Calculated properties

QSGW with the vertex run on wulfenite (PbMoO4) (space group I41/a), on the r2SCAN structure finished: calculated smallest direct gap = 4.88 eV
r2SCAN meta-GGA run on GeS3Sn (space group P2_1/c, #14) finished: calculated smallest direct gap = 1.94 eV [measured: band gap = 2.23 eV]
HSE06+D3 run on Ca3Fe2Si3O12 (space group Ia-3d) finished: calculated smallest direct gap = 4.03 eV
HSE06 hybrid DFT run on Ag2KPS4 (space group I-42m, #121) finished: calculated smallest direct gap = 3.09 eV
CAM-B3LYP run on PS4Tl3 (space group Pnma, #62), on the r2SCAN+rVV10 structure finished: calculated smallest direct gap = 5.24 eV [measured: band gap = 2.0 eV (from S K emission and absorption edges, error 0.2 eV, X-ray emission and absorption)]
revPBE run on H3InO3 (space group R-3, #148) finished: calculated smallest direct gap = 2.82 eV [measured: H3InO3 (Im-3): band gap = 5.15 eV]
HSE06, corrected for spin-orbit coupling run on AgAuTe4 (space group P2/c, #13) finished: calculated smallest direct gap = 0.87 eV
HISS run on BBi3O9Te (space group P6_3, #173), on the r2SCAN structure finished: calculated smallest direct gap = 4.72 eV
TASK run on rutile-type F2Mn, on the r2SCAN+U structure finished: calculated smallest direct gap = 5.42 eV [measured: band gap = 9.0 eV (rutile)]
r2SCAN0 run on chalcopyrite As2SiZn (space group I-42d, #122) finished: calculated smallest direct gap = 2.55 eV [measured: smallest direct gap = 2.13 eV (300 K, A transition, electroreflectance)]
G0W0 from PBE run on In2O16Rb2Te6 (space group P-1, #2), on the r2SCAN structure finished: calculated smallest direct gap = 4.96 eV
r2SCANh run on seligmannite AsCuPbS3 finished: calculated smallest direct gap = 1.69 eV [measured: band gap = 1.33 eV (295 K)]